DFT results

Crystal & Space group & System & experimental value & Functional & Remark & Calculated E$_{gap}$ [eV] \\
\hline
tetragonal Cd$_{3}$P$_{2}$ & - & - & band gap 0.5 eV (tetragonal, approximate value) & PBEsol & - & 0.0 \\
VS$_{2}$H & R3m & - & - & B1WC & - & 1.9 \\
Cs2BaSrTe2F2 & P4mm & - & - & PBEsol+D3(BJ) & - & 1.0 \\
TiSeHBr & R3m & on the lattice of HfSeHBr & - & GW (G0W0@HSE06) & - & 2.1 \\
HfSiC2 & R3m & - & - & TPSS & - & 0.8 \\
rosiaite-type NiSb$_{2}$O$_{6}$ & P$\bar{3}$1m & at 6 GPa & NiSb2O6 (tetragonal trirutile, P42/mnm): band gap 3.2 eV (powder, nanostructure, UV-vis absorption) & HSE06 & - & 3.5 \\
TlAgPtF$_{6}$ & P312 & - & - & DD-r²SCANH & - & 5.0 \\
Nb2WS2Se4 & P3m1 & - & - & HSE06+D3(BJ) & - & 0.0 \\
Pu4SeS3 & Pm-3m & +2.4% biaxial strain in the (001) plane & - & HSE06 & - & 0.0 \\
V$_{2}$MoSe$_{6}$ & P$\bar{1}$ & P-1 order & - & BEEF-vdW & - & 0.0 \\
SnCl$_{2}$ & P$\bar{3}$m1 & - & SnCl2 (Pnma): band gap 3.9 eV & HSE06@PBE & - & 2.8 \\
SrCaPt$_{6}$Ga$_{4}$ & P6/mmm & - & - & HISS & - & 0.0 \\
NaPbSb & P6$_{3}$mc & - & - & HSE06 & doubtful: the gap is so narrow that the bands may be crossed or inverted & 0.1 \\
Sc$_{3}$SiS$_{2}$ & Immm & +1% biaxial strain in the (001) plane, other dimensions held & - & HSE06 & - & 0.0 \\
ScInSi$_{2}$O$_{7}$ & Imma & -3% biaxial strain in the (001) plane & - & HSE12s & - & 5.1 \\
Rb$_{3}$MnCl$_{5}$ & I4/mcm & - & - & HSE06 & - & 5.3 \\
K$_{2}$CdCl$_{2}$Br$_{2}$ & I4/mmm & - & - & r²SCAN+SOC & - & 3.3 \\
V$_{11}$Ni & Immm & - & - & r2SCAN & - & 0.0 \\
HgGaCl$_{4}$ & P$\bar{1}$ & +1.2% uniaxial strain along [100] & - & rev-vdW-DF2 & - & 2.6 \\
PbCdSnSe3 & P3m1 & - & - & PBEsol & doubtful: the gap is so narrow that the bands may be crossed or inverted & 0.1 \\
orthorhombic BeSiN$_{2}$ & - & - & - & PBEsol+D3(BJ) & - & 5.0 \\
In$_{5}$As$_{2}$P$_{2}$Sb & P1 & P1 order with 44% unlike pairs & - & HSE06 & - & 0.6 \\
Li2MnBr5 & Cm & - & - & r²SCANh & - & 1.6 \\
Li3 Rb1 S2 & C2/m & +0.75% biaxial strain in the (100) plane & - & HSE06 & - & 4.2 \\